First-principles data

formula	symmetry	system	method	remark	result	experiment
Ba3 Bi4 In2	C2/m	+0.5% [001] uniaxial strain	DFT (r2SCAN)	-	unit-cell edge length a 18.01 angstrom; b lattice parameter 4.898 angstrom; unit cell dimension c 8.449 angstrom; density 6.953 g/cm^3; average nearest-neighbor distance ⟨dNN⟩ 3.202 angstrom; shortest center-to-vertex distance in the In coordination polyhedron 2.970 angstrom	-
C₁₂H₁₂Br₂Cl₂CuN₂	P1̄	ε_biax = -1.5% in the (001) plane	HSE06+D3	-	unit-cell edge length a 6.093 angstrom; b lattice parameter 7.267 angstrom; unit cell dimension c 9.618 angstrom; density 2.120 g/cm^3; average nearest-neighbor distance ⟨dNN⟩ 1.292 angstrom; shortest center-to-vertex distance in the H coordination polyhedron 1.083 angstrom	C12H12Br2Cl2CuN2 (P-1): a = 6.095, b = 7.472, c = 9.565 Å (single crystal, 111 K, single-crystal X-ray diffraction, on the paper's own axes)
Si3 Sn1	P3m1	-	DFT (r2SCAN)	-	unit-cell edge length a 4.024 angstrom; unit cell dimension c 20.06 angstrom; density 3.594 g/cm^3; average nearest-neighbor distance ⟨dNN⟩ 2.420 angstrom	-
As3 B1 Ga4 Sb2	Cm	-	DFT (r2SCAN)	-	unit-cell edge length a 13.33 angstrom; b lattice parameter 4.006 angstrom; unit cell dimension c 9.827 angstrom; density 5.490 g/cm^3; average nearest-neighbor distance ⟨dNN⟩ 2.355 angstrom; angle between the a and c axes of the conventional cell 119.1 deg	-
Ir2 Mn1 V1	P4/mmm	-	DFT-PBEsol	doubtful	unit-cell edge length a 3.782 angstrom; unit cell dimension c 3.647 angstrom; density 15.61 g/cm^3; average nearest-neighbor distance ⟨dNN⟩ 2.627 angstrom	-
Mg1 O4 V2	Cmcm	spin-unpolarized	DFT (r2SCAN)	-	unit-cell edge length a 2.728 angstrom; b lattice parameter 9.449 angstrom; unit cell dimension c 9.802 angstrom; density 4.999 g/cm^3; average nearest-neighbor distance ⟨dNN⟩ 1.991 angstrom	Mg1 O4 V2 (magnesiocoulsonite, Fd-3m): density = 4.31 g/cm³
As1 P2 Sb3 Sc6	C2/m	-	DFT (r2SCAN)	-	unit-cell edge length a 6.824 angstrom; b lattice parameter 11.81 angstrom; unit cell dimension c 6.988 angstrom; density 4.812 g/cm^3; average nearest-neighbor distance ⟨dNN⟩ 2.750 angstrom; angle between the a and c axes of the conventional cell 109.0 deg	-
Ga2 Ir1 Mn2 Ni3	P4̄m2	-	DFT-PBEsol	-	unit-cell edge length a 3.826 angstrom; unit cell dimension c 6.650 angstrom; density 10.54 g/cm^3; average nearest-neighbor distance ⟨dNN⟩ 2.513 angstrom	-
Ge3 La3 Ru2	C2/m	ε_biax = -2% in the (010) plane	DFT (r2SCAN)	-	unit-cell edge length a 15.98 angstrom; b lattice parameter 4.535 angstrom; unit cell dimension c 5.149 angstrom; density 7.590 g/cm^3; average nearest-neighbor distance ⟨dNN⟩ 2.703 angstrom; shortest center-to-vertex distance in the Ge coordination polyhedron 2.456 angstrom	-
Cu1 Ga1 O6 Si2	R3	ε_biax = -2% in the (0001) plane	hybrid DFT (HSE06)	-	unit-cell edge length a 4.650 angstrom; unit cell dimension c 13.84 angstrom; density 5.486 g/cm^3; average nearest-neighbor distance ⟨dNN⟩ 1.787 angstrom; shortest center-to-vertex distance in the Ga coordination polyhedron 1.930 angstrom; distance from gallium to the furthest atom in its first coordination sphere 2.126 angstrom	-
C₄H₄GaI₃N₂	P1̄	ε_biax = -1.6% in the (001) plane	r²SCAN+D3(BJ)	-	unit-cell edge length a 7.082 angstrom; b lattice parameter 9.215 angstrom; unit cell dimension c 9.511 angstrom; density 3.291 g/cm^3; average nearest-neighbor distance ⟨dNN⟩ 1.494 angstrom; shortest center-to-vertex distance in the H coordination polyhedron 1.082 angstrom	C4H4GaI3N2 (P-1): a = 7.149, b = 9.399, c = 9.517 Å (single crystal, 123 K, single-crystal X-ray diffraction, on the paper's own axes)
Cs1 O4 Rb2 Re1	I4̄	-	DFT-PBEsol	-	unit-cell edge length a 6.508 angstrom; unit cell dimension c 8.193 angstrom; density 5.303 g/cm^3; average nearest-neighbor distance ⟨dNN⟩ 2.221 angstrom; shortest center-to-vertex distance in the O coordination polyhedron 1.833 angstrom; distance from oxygen to the furthest atom in its first coordination sphere 1.833 angstrom	-